DFT results

- O3-nickel(IV) oxide, initial structure: R3̄m: PBE+D3(BJ) density 4.600 g/cm³, mean distance to the nearest neighbour 1.880 Å, lattice constant a 2.814 Å, lattice constant c 14.32 Å, shortest distance from Ni to another atom 1.880 Å
- cubic calcium titanium trioxide (Pm3̄m), pressurized to 12 GPa: DFT (LDA) volume 10 Å³/atom; vs measured: CaTiO3 (Pnma) at ambient pressure: volume = 11.17 Å³/atom (298 K, diffraction)